DFT results

YSc2N3 (yttrium scandium nitride) [Immm], ε_[100] = +1%, uniaxial | AM05 | calculated band gap: 0.00 eV
chromium(III) nitride (CrN) [I4/mmm] | DFT (r2SCAN) (remark: doubtful) | density of states within about 0.4 eV of the Fermi level: 0.102 states/eV per atom
NbW2S6 (niobium tungsten sulfide), two-dimensional structure, +1% equibiaxial in-plane strain | DFT-PBE | density of states within about 0.2 eV of the Fermi level: 0.316 states/eV per atom
TaPtTe4 (tantalum platinum telluride) [P2/m] | rev-vdW-DF2 | formation energy: -0.18 eV per atom
ordered PbZr0.5Ti0.5O3 [Cm] | SevenNet-l3i5 (machine-learned potential) | formation energy: -2.37 eV per atom
Mg4As2Te [P4/mmm] | PBE+D4 | density of states within about 0.2 eV of the Fermi level: 0.434 states/eV per atom
wurtz-stannite Li2CdSnS4, ε_biax = -1.5% in the (010) plane | DFT (r2SCAN) | mean electron effective mass: 0.30 electron masses
geikielite (magnesium titanium trioxide) [R-3], ε_biax = -2% in the (0001) plane | DFT-PBE | lattice constant a: 4.994 Å | lattice constant c: 14.21 Å | density: 3.901 g/cm³ | mean distance to the nearest neighbour: 1.896 Å | shortest distance from Ti to its first shell of neighbours: 1.860 Å | longest distance from Ti to its first shell of neighbours: 1.860 Å [observed: unstrained MgTiO3 (R-3): density 3.85 g/cm³; unstrained MgTiO3 (ilmenite, R-3): a = 5.054, c = 13.898 Å (ceramic, hexagonal setting, X-ray diffraction)]
Ge2PbC3 [P3m1], uniaxially strained by -2.25% along [0001], zero transverse strain | DFT (r2SCAN) | density of states within about 0.2 eV of the Fermi level: 0.094 states/eV per atom | energy relative to the unstrained cell: 6.518 meV/atom | uniaxial stress, positive in tension: -6.806 GPa
SrPbF4 [R-3m] | DFT-PBE | hole mass (harmonic mean over directions): 5.212 m_e | shear modulus (Hill average): 26.00 GPa | Young's modulus (Hill average): 68.91 GPa | elastic constant C11: 99.15 GPa | elastic constant C12: 47.42 GPa
KCd4P3 (potassium cadmium phosphide) [R-3m], ε_biax = +3% in the (0001) plane | DFT (r2SCAN) | lowest optical phonon at the zone centre (negative if imaginary): 36.65 cm⁻¹
ordered AlP0.5As0.5 [R3m], ε_biax = +3.6% in the (0001) plane | GW (G0W0@PBE) | calculated band gap: 1.91 eV
Bi2RuAlO6 (bismuth ruthenium aluminum oxide) [Fm-3m], at p = 4 GPa | PET-OMat-S (machine-learned potential) | volume: 11.4 Å³ per atom
cadmium indium selenide (CdIn2Se4) [Fmm2] | MACE-MPA-0 (machine-learned potential) | volume: 30.6 Å³ per atom
InGaSe2, sheet, +1% uniaxial strain along a shortest lattice vector | DFT-PBEsol (remark: without LO-TO splitting) | highest zone-center phonon frequency: 265 cm⁻¹
Co-Pd compound Co4Pd [Cmcm] | DFT-PBE | volume: 11.9 Å³ per atom